Simulation summary

crystal & space group & case & measured & theory & remark & result \\
\hline
L12 PtAu₃ & Pm3̄m, no. 221 & +1% [111] uniaxial strain, lateral dimensions fixed & - & GGA-PBEsol & doubtful: the k-mesh, or the interpolation on it, may be too coarse & density of states within about 0.2 eV of the Fermi level 0.469 states/eV per atom; mean Fermi velocity 6.767 10⁵ m/s \\
Ag-Cu-Sn compound Ag₂CuSn & Pmn2₁, no. 31 & at a pressure of 5 GPa & - & PW91 & - & density of states within about 0.2 eV of the Fermi level 0.243 states/eV per atom \\
Ru-Pt-Ni compound Ru₂PtNi & P3m1, no. 156 & biaxial ε_∥ = -1%, (0001) plane & - & DFT-LDA & doubtful: the average over energy may be far from the value at the Fermi level itself, and can even change the other way & density of states within about 0.2 eV of the Fermi level 1.294 states/eV per atom \\
Li-Ca-Ga compound LiCaGa₂ & F4̄3m, no. 216 & - & - & GGA-PBE & - & density of states within about 0.2 eV of the Fermi level 0.506 states/eV per atom; mean Fermi velocity 5.643 10⁵ m/s \\
Ti-Co-Cu-Al compound TiCoCuAl & Pmm2, no. 25 & - & - & r²SCAN & - & density of states within about 0.2 eV of the Fermi level 0.713 states/eV per atom; mean Fermi velocity 3.306 10⁵ m/s \\
B1 LaAs & - & uniaxially strained by -0.5% along [111] & - & GGA-PBEsol & doubtful & density of states within about 0.2 eV of the Fermi level 0.117 states/eV per atom \\
C1 Ge2 Pb1 & R3m, no. 160 & biaxial ε_∥ = -0.8%, (112̄0) plane & - & LAK & - & density of states within about 0.2 eV of the Fermi level 0.060 states/eV per atom \\
Ag₂MnSnS₄ (silver manganese tin sulfide) & I4̄2m, no. 121 & - & - & GGA-PBEsol & doubtful & density of states within about 0.2 eV of the Fermi level 0.099 states/eV per atom; spin polarisation near the Fermi level 22.80 % \\
MnP-type PtGe & Pnma, no. 62 & +6.75% [001]/[010] shear strain & - & DFT-LDA & - & density of states within about 0.2 eV of the Fermi level 0.278 states/eV per atom; energy relative to the unstrained cell 17.71 meV/atom; shear stress 5.210 GPa \\
Cs₂CuAlI₆ (cesium copper aluminum iodide) & Fm3̄m, no. 225 & - & - & r²SCAN & doubtful & density of states within about 0.2 eV of the Fermi level 0.065 states/eV per atom \\
PbPtAs₂ (lead platinum arsenide) & R3m, no. 160 & at a pressure of 4 GPa & - & GGA-PBEsol & - & density of states within about 0.2 eV of the Fermi level 0.457 states/eV per atom; mean Fermi velocity 6.016 10⁵ m/s \\
Ti₂PbC MAX phase & - & +1.5% (0001) biaxial strain, out-of-plane dimension fixed & - & GGA-PBEsol & - & density of states within about 0.2 eV of the Fermi level 0.561 states/eV per atom; energy relative to the unstrained cell 6.178 meV/atom; mean in-plane stress, positive in tension 5.056 GPa \\
Cd₂LiGe (cadmium lithium germanide) & F4̄3m, no. 216 & at a pressure of 3 GPa & - & r2SCAN+D3(BJ) & - & density of states within about 0.2 eV of the Fermi level 0.337 states/eV per atom; mean Fermi velocity 10.11 10⁵ m/s \\
MoReTe₄ (molybdenum rhenium telluride) & P6̄m2, no. 187 & - & - & rev-vdW-DF2 & - & density of states within about 0.2 eV of the Fermi level 0.623 states/eV per atom; spin polarisation near the Fermi level 13.78 %; largest spin moment on one atom 0.337 μB \\
SnSi4Ge5 & R3m & -1% biaxial strain in the (10-10) plane & - & AM05 & - & density of states within about 0.2 eV of the Fermi level 0.049 states/eV per atom \\
rock-salt HfN & Fm-3m & - & shear modulus 202 GPa (cubic), Young's modulus 530 GPa (fcc), C11 679 GPa (rock salt), C12 119 GPa (295 K, neutron scattering) & DFT-LDA & - & density of states within about 0.2 eV of the Fermi level 0.286 states/eV per atom; mean Fermi velocity 11.52 10⁵ m/s; shear modulus (Hill average) 179.6 GPa; Young's modulus (Hill average) 450.8 GPa; elastic constant C11 687.7 GPa; elastic constant C12 116.3 GPa \\
CdIn2SiO6 & P4/mmm & at 16 GPa & - & GGA-PBE & - & density of states within about 0.2 eV of the Fermi level 0.205 states/eV per atom \\
NbTiN₂ (niobium titanium nitride) & P4/mmm, no. 123 & biaxial ε_∥ = -1%, (100) plane & - & MS2 & - & density of states within about 0.2 eV of the Fermi level 0.427 states/eV per atom; mean Fermi velocity 8.231 10⁵ m/s \\
SrHg2Si2 & Imm2 & - & - & GGA-PBEsol & - & density of states within about 0.2 eV of the Fermi level 0.306 states/eV per atom \\
Sb1 Te1 & Fm3̄m, no. 225 & - & - & GGA-PBE & - & density of states within about 0.2 eV of the Fermi level 0.643 states/eV per atom; mean Fermi velocity 13.55 10⁵ m/s \\
ZrNbN₂ (zirconium niobium nitride) & P4/mmm, no. 123 & - & - & r²SCAN & - & density of states within about 0.2 eV of the Fermi level 0.440 states/eV per atom \\
Pd & Fm3̄m, no. 225 & - & - & WC+SOC & - & density of states within about 0.2 eV of the Fermi level 2.171 states/eV per atom; mean Fermi velocity 2.765 10⁵ m/s \\
MoP (molybdenum phosphide) & P6₃/mmc, no. 194 & - & - & GGA-PBE & - & density of states within about 0.2 eV of the Fermi level 0.446 states/eV per atom \\
NiCu5 & C2/m & -2.25% biaxial strain in the (001) plane & - & DFT-LDA & - & density of states within about 0.2 eV of the Fermi level 0.388 states/eV per atom; energy relative to the unstrained cell 13.65 meV/atom; mean in-plane stress, positive in tension -9.452 GPa \\